Simulation summary

r2SCAN meta-GGA gives Li₅Pd₃H₅ (P4/mmm, #123) a heat of formation of -0.4 eV per atom.

r2SCAN meta-GGA gives Sc3AlO6 (R-3) a shear modulus of 95 GPa and an elastic modulus of 246 GPa.

HSEsol gives RbKNaInCl₆ (P2₁, #4) a cell volume per atom of 29 Å3/atom.

r2SCAN meta-GGA predicts that Ti4C2S3 (P63/mmc) has a magnetization M of 0.0 Bohr magnetons per atom.

r2SCAN meta-GGA gives Sc₅Nb₆N₁₂ (R3̄m, #166) a cell volume per atom of 11 Å3/atom.

r2SCAN meta-GGA predicts that CsRbZn8Sb2Te6O32 (P-1) has a heat of formation of -1.4 eV per atom.

r²SCAN+rVV10 predicts that Cs₂Ti₉Pb₅Bi₆ (Fmmm, #69) has an elongation of the Wulff polyhedron of 1.04, a flatness of the equilibrium crystal habit of 5.11, a fraction of the Wulff shape covered by the predominant {hkl} family of 73 %, a weighted surface energy of the Wulff shape of 0.36 J/m^2, an E_f of a 5 nm nanoparticle of -0.174 eV per atom and an equilibrium crystal shape (ECS) sphericity Ψ of 0.60.

r2SCAN meta-GGA predicts that Ca₂Hf₂ZrC₃O₂ (I4/mmm, #139) has a density of 7.55 g cm⁻³, a signed distance to the hull of all other phases (positive above) of 113 meV per atom, an E_coh per atom of 6.92 eV per atom and a Fermi-level density of states of 0.09 per eV per atom.

r2SCAN meta-GGA predicts that V₅O₉ (C2/m, #12) has a cell volume per atom of 11 Å3/atom. In the lab, V5O9 (P-1) shows a volume of 9.99 Å³/atom (diffraction).

r2SCAN meta-GGA predicts that Ba₃Y₂O₅Cl₂ (I4/mmm, #139) has a theoretical band-gap energy of 4.2 eV.

r²SCAN+rVV10 gives Ca3TaF11 (P-1) a density of 4.59 g cm⁻³, a signed distance to the hull of all other phases (positive above) of 39 meV per atom and an E_coh per atom of 5.60 eV per atom.

r²SCAN+U predicts that a neutral O vacancy in NiTeO3 (P63) has a total magnetic moment change ΔM upon vacancy formation of 0.00 Bohr magnetons.

DD-r²SCANH with spin-orbit coupling predicts that Zr2ON2 (Ibca) has an excess of the smallest direct bandgap over the fundamental bandgap at the DD-r2SCANH level of 0.16 eV.

HSE06 hybrid DFT gives MgF2 (Pbcn) a theoretical band-gap energy of 9.7 eV. Experiment gives MgF2 (P42/mnm) a band gap of 12.2 eV.

r2SCAN meta-GGA gives YCu₂Al₃ (P6/mmm, #191) a cell volume per atom of 16 Å3/atom.

r2SCAN meta-GGA predicts that a (1 0 2)-oriented surface of Ba₅Ge₃ (I4/mcm, #140) has a specific surface energy of 0.5 J/m^2.

r2SCAN meta-GGA predicts that the (001) surface of Sr4Bi2Te (I-42d) has a specific surface energy of 0.6 J/m^2.

PET-MAD, on structures that it relaxed and DFT didn't predicts that a (1 0 0)-oriented surface of ScSn₃ (Cmcm, #63) (remark: on the ScSn2 side of (100), next to Sc) has a dissociation barrier of adsorbed NH₃ (MLIP, on MLIP-relaxed structures) of 0.74 eV, a NH₃ dissociation TS energy from a machine-learning potential on structures it optimized of -0.58 eV and a dissociative adsorption energy of NH₃ with fragments on neighboring sites, relaxed and evaluated with a machine-learned potential of -3.10 eV.

r²SCAN+rVV10 predicts that RbAsS6 (Pmn21) has a flatness of the equilibrium crystal habit of 1.03.

r2SCAN meta-GGA predicts that a (101̄1)-oriented surface of W₃Te₃Se (R3̄, #148) (remark: on (10−11), nearest to Te) has a r²SCAN barrier height Eb for dissociative chemisorption of gaseous H₂ of 1.73 eV.

r2SCAN meta-GGA predicts that ZnBeS₂ (Pmn2₁, #31) has a heat of formation of -1.1 eV per atom.

r2SCAN meta-GGA gives Cu₂PtI₃ (Imm2, #44) a magnetization M of 0.0 Bohr magnetons per atom.

r2SCAN meta-GGA predicts that NaZrTi6N8 (Fm-3m) has a density of 5.32 g cm⁻³, an E_coh per atom of 6.25 eV per atom and a Fermi-level density of states of 0.329 per eV per atom.

r2SCAN meta-GGA predicts that Pd₄Sn (R3̄m, #166) has a compression modulus of 170 GPa.